DFT results

Within PET-MAD-S 1.6 (machine-learned potential), Ag3In5 in Pmmm, orthorhombic is found to have a bulk modulus of 51 GPa.
zinc silicate-II (uniaxially strained by -1% along [001]) was studied in rigid-ion Morse (force field), where its energy relative to the unstrained cell equals 0.249 meV/atom and its uniaxial stress, positive in tension equals -0.720 GPa.
LaPdCuCd in R3m, rhombohedral was studied in HSE06, where its calculated band gap equals 0.00 eV.
Within HSE06, Ag2CO3 in P21/m (+0.75% uniaxial strain along [100]) is found to have a calculated band gap of 1.90 eV. When Ag2CO3 (P21/m) is measured, the optical gap is 2.36 eV (from a Tauc plot for an indirect gap, at an unstated temperature, by diffuse reflectance, on a powder).
Within PBEsol, Ag2CuAlSe4 in I-4, tetragonal (uniaxially strained by +3.6% along [001]) is found to have a density of states within about 0.2 eV of the Fermi level of 0.704 states/eV per atom, an energy relative to the unstrained cell of 1.890 meV/atom and a uniaxial stress, positive in tension of 0.829 GPa.
AgBiSiSe4 in I-4 was studied in WC, where its formation energy equals -0.25 eV per atom.
ThTlLiSe3 in Cmcm, orthorhombic was studied in MACE-MPA-0 (machine-learned potential), where its volume equals 29.0 Å³ per atom.
Li2PbSnS2Se2 in P2, monoclinic ((001) in-plane biaxial strain of +1.5%) was studied in PET-OMat-S (machine-learned potential), where its volume equals 24.6 Å³ per atom.
KHCl2 in P21/m was studied in r²SCAN+rVV10, where its calculated band gap equals 5.98 eV.
NbRu5Al4 in P4/mmm, tetragonal was studied in PET-OMat-S (machine-learned potential), where its bulk modulus equals 200 GPa.
ZrNbHg6 in Amm2 was studied in r2SCAN, where its calculated band gap equals 0.00 eV.
Within r2SCAN, TiFe4In in F-43m (+2.4% biaxial strain in the (111) plane, other dimensions held) (remark: doubtful) is found to have a net magnetic moment of 1.36 μB per atom.
Within HSE06, chalcopyrite ZnSiP2 in I-42d (+0.8% biaxial strain in the (001) plane) is found to have a lattice constant a of 5.446 Å, a lattice constant c of 10.39 Å, a density of 3.351 g/cm³, a mean distance to the nearest neighbour of 2.291 Å, a shortest distance from P to its first shell of neighbours of 2.258 Å and a longest distance from P to its first shell of neighbours of 2.390 Å. Measurements on unstrained ZnSiP2 (I-42d) find a = 5.4, c = 10.44 Å and a density of 3.35 g/cm³ (298 K, pycnometry).
Within PBEsol, Sr2Co2In in Immm (spins alternating (001) planes) is found to have a volume of 22.6 Å³ per atom.
3R-LaCuO2 ((11-20) in-plane biaxial strain of +3%) was studied in PET-MAD-S 1.6+D3(BJ) (machine-learned potential), where its energy relative to the unstrained cell equals 18.03 meV/atom and its mean in-plane stress, positive in tension equals 5.257 GPa.
Within r²SCAN+rVV10, Sn2In2Te5 in P-3m1, trigonal is found to have a calculated band gap of 0.00 eV.